Simulation summary

## triclinic W₂MnKO₈ (space group P1̄)
PBE+U results
total magnetic moment per atom: 0.0 μ_B/atom

## monoclinic CuCsH₂O₂ (space group C2)
DFT (PBEsol) results
calculated electronic band gap: 2.3 eV

## chalcopyrite ZnSiP₂ (space group I4̄2d)
HSEsol results
calculated electronic band gap: 2.0 eV
lab value: band gap = 2.1 eV (chalcopyrite)

## rhombohedral Ti₂LaPbO₆ (space group R32)
DFT (PBEsol) results
calculated electronic band gap: 0.0 eV

## rhombohedral Zr₅C₂N₃ (space group R3̄m), biaxial ε∥ = +1.5%, (0001) plane
PET-OMAD-S (machine-learned potential) results
cell volume per atom: 12 Å³/atom

## trigonal ZnPbNCl (space group P3m1), (0001)-plane biaxial strain: +3%, cell clamped out of plane
DFT-LDA results
hole effective mass mh* harmonically averaged over directions: 1.302 m_e

## CoTi (space group Pm-3m), on the lattice of CoFe
LAK results
total magnetic moment per atom: 0.4 μ_B/atom

## orthorhombic MoWV₂Te₈ (space group Pmm2), biaxial ε∥ = -0.75%, (010) plane
rev-vdW-DF2 results
distance from tellurium to the furthest atom in its first coordination sphere: 2.744 Å
out-of-plane strain normal to (010): 0.482 %

## orthorhombic Ti₃SrBa₂O₉ (space group Amm2), ε_[100] = -0.75%, uniaxial
r2SCAN meta-GGA results
lattice constant a: 3.926 Å
lattice parameter b: 16.97 Å
length of lattice vector c: 5.681 Å
mass per unit volume: 5.703 g/cc
mean nearest-neighbour (NN) spacing: 2.070 Å
shortest center-to-vertex distance in the Sr coordination polyhedron: 2.699 Å

## TiYAl2O6 (space group P4/mmm)
DFT (PBEsol) results
total magnetic moment per atom: 0.1 μ_B/atom

## rhombohedral Hg₂SeTe (space group R3m), ε_[0001] = -2%, uniaxial
DFT (PBE) results
mean lateral strain ε_lat: 0.577 %

## monoclinic Ge₄SSe₃ (space group Pm)
SCAN results
calculated lowest direct bandgap: 1.150 eV

## orthorhombic Cs₄HFBr₂ (space group Cmmm), biaxial ε∥ = -2.4%, (010) plane
DFT (PBE) results
strain-induced change in total energy: 3.771 meV per atom
average of the two in-plane principal stresses (tension taken as positive): -0.647 GPa

## delafossite AlCuO₂ (space group R3̄m), biaxial ε∥ = +1.2%, (0001) plane
DFT (PBE) results
strain-induced change in total energy: 2.704 meV per atom
average of the two in-plane principal stresses (tension taken as positive): 3.753 GPa

## hexagonal NbB₂
r2SCAN meta-GGA results
remark: without LO-TO splitting
maximum zone-center phonon frequency (no LO-TO splitting): 805 1/cm

## rhombohedral Ga₃SbTe₆ (space group R3m)
r2SCAN+D3(BJ) results
mass per unit volume: 6.457 g/cc
mean nearest-neighbour (NN) spacing: 2.823 Å
lattice constant a: 4.065 Å
length of lattice vector c: 59.10 Å
avg. NN distance at the Ga site (6 neighbors): 2.860 Å

## monoclinic GeSn₂N₄ (space group Pm)
DFT (PBE) results
avg. NN distance at the Sn site (4 neighbors): 2.056 Å

## trigonal Ga₂YN₃ (space group P3̄m1)
DFT (PBE) results
CBM effective mass: 0.29 m_e

## trigonal Lu₂O₃ (space group P3̄m1)
PW91 results
cell volume per atom: 12 Å³/atom
lab value: Lu2O3 (I213): volume = 13.94 Å³/atom (diffraction)

## tetragonal ZnMgO₂ (space group P4̄m2), strained +3% in shear between [100] and [001]
DFT-LDA results
strain-induced change in total energy: 2.181 meV per atom
shear stress: 2.003 GPa

## hexagonal Mo₂TaC₃ (space group P6̄m2), ε_[0001] = +1.6%, uniaxial
DFT (PBE) results
lattice constant a: 2.951 Å
length of lattice vector c: 17.36 Å
mass per unit volume: 10.37 g/cc
mean nearest-neighbour (NN) spacing: 2.214 Å
shortest center-to-vertex distance in the Ta coordination polyhedron: 2.249 Å
distance from tantalum to the furthest atom in its first coordination sphere: 2.305 Å

## hexagonal TaB₂ (space group P6₃/mmc)
TPSS results
calculated electronic band gap: 0.0 eV
lab value: TaB2 (P6/mmm): band gap = 0 eV (metallic, no gap)

## InAlN2 (space group P3m1), on the lattice of GaAlN2
DFT (PBEsol) results
mean nearest-neighbour (NN) spacing: 1.862 Å
avg. NN distance at the In site (4 neighbors): 2.006 Å

## hexagonal Pd₃Co₅ (space group P6̄m2)
revPBE results
DOS within ~0.2 eV of EF: 1.055 states/eV per atom
spin polarization ratio near the Fermi energy: -57.15 %
largest atomic spin magnetic moment: 1.923 Bohr magnetons